First-principles data

intermetallic ScVMnCo (110) (P4mm), 8.3-Å-thick slab by GGA-PBE (remark: doubtful) → mean density of states in a window of roughly ±0.2 eV centred on E$_F$ 1.097 states/eV per atom
hexagonal Na$_3$Sb (0001) (P6$_3$/mmc), 14.2-Å-thick slab by LDA → calculated electronic band gap 0.48 eV [measured: bulk Na3Sb (α, P63/mmc): band gap = 1.1 eV]
ilmenite-type ZnGeO3 (R-3), (11-20) surface, 7.5 Å film by r2SCAN+D3(BJ) → ionization energy 7.48 eV
MoSe2, sheet by HSE06@PBE → electron affinity (EA) 3.48 eV
Sr$_3$Zn$_6$Sb$_5$As (P31m) by PET-OMAD-S (machine-learned potential) → Voigt–Reuss–Hill shear modulus 16.01 GPa, Hill Young's modulus E$_H$ 43.27 GPa, highest Γ-point phonon frequency of the simulation cell 190.5 1/cm, E$_{mix}$ (ref. SrZn$_2$Sb$_2$ and SrZn$_2$As$_2$, both P$\bar{3}$m1) 4.638 meV per atom, Hill-averaged Poisson ratio 0.351, polycrystalline P-wave velocity 3.470 km/s
InGaN2 (P3m1), (11-20) surface, 6.7 Å film by PBE+D4 → electron affinity (EA) 4.51 eV
MgO (Fm-3m), (110) surface, 7.4 Å film by r²SCAN → ionization energy 4.79 eV [measured: MgO (Fm-3m): ionisation energy = 6.7 eV (MIES)]
As2Se2S, sheet by r²SCAN (remark: doubtful: it includes the strain energy of another functional's geometry) → ΔE$_{mix}$ vs. isostructural 2D As$_2$Se$_3$ and 2D As$_2$S$_3$ -3.162 meV per atom
LaScAs$_2$O$_8$ (I$\bar{4}$m2) by r²SCAN (remark: doubtful) → direction-averaged hole mass m$_h$ (harmonic mean) 1.711 m₀
Ta$_3$Pb$_3$SeS$_5$ (P31m) by GGA-PBE → E$_{mix}$ (ref. TaPbSe$_2$ and TaPbS$_2$, both P$\bar{6}$m2) 1.265 meV per atom
brookite TiO2 (Pbca), (010) surface, 4.6 Å film by GGA-PBE → surface energy σ 0.60 J m⁻² [measured: TiO2 (brookite, Pbca): mean surface energy = 1 J/m² (calorimetry)]
intermetallic Ti$_3$Pb (0001) (P6$_3$/mmc), 4.7-Å-thick slab by GGA-PBE (remark: doubtful: it includes the strain energy of another functional's geometry) → surface energy σ 1.24 J m⁻²
monoclinic GaAlO$_3$ (100), 5.9-Å-thick slab by GGA-PBEsol → calculated electronic band gap 2.85 eV [measured: GaAlO3 (alloy, R-3c): band gap = 6.45 eV (film, XPS energy-loss onset)]
intermetallic Nb$_2$W$_2$Mo (Cm) by GGA-PBEsol → mean density of states in a window of roughly ±0.4 eV centred on E$_F$ 0.540 states/eV per atom
LiAgF$_2$ (lithium silver fluoride) (P6$_3$/mmc), (11$\bar{2}$0) slab, 7.3-Å-thick slab by HSE06@PBE → calculated electronic band gap 3.58 eV
ordered BiSbSe$_{1.5}$S$_{1.5}$ (Cm) by PBE+D3(BJ) → E$_{form}$ -0.36 eV per atom
tetragonal TlInSe$_2$ (I4/mcm) by GGA-PBEsol → E$_{form}$ -0.49 eV per atom
Cd3ZnTe4 (P-43m) by PBE+D3(BJ) (remark: doubtful: it includes the strain energy of another functional's geometry) → E$_{form}$ -0.36 eV per atom
ordered Ga$_{0.75}$Al$_{0.25}$P$_{0.5}$As$_{0.5}$ (010) (Cm), 9.9-Å-thick slab by HSE06@PBE → calculated direct band gap 1.868 eV
skippenite (Bi2Se2Te) (R-3m), sheet, 3 layers by HSE06@PBE → ionization energy 5.86 eV
ordered AlP$_{0.2}$As$_{0.8}$ (R3m) by PBE+D3 → direction-averaged hole mass m$_h$ (harmonic mean) 0.262 m₀
C14 HfAl2 (P63/mmc), (10-10) surface, 4.5 Å film by GGA-PBE → mean nearest-neighbour (NN) spacing 2.714 Å, extent of the slab's atomic coordinates along the surface normal 3.363 Å, minimum nearest-neighbour distance 2.520 Å
Zr2CoNiIn (Cmmm) by r²SCAN → mean density of states in a window of roughly ±0.4 eV centred on E$_F$ 0.662 states/eV per atom
intermetallic BaCd$_{11}$ (I4$_1$/amd), In$_{Cd}$ center (site 2 of 3), 1 out of 22 by SevenNet-0 (machine-learned potential) → substitutional energy -0.01 eV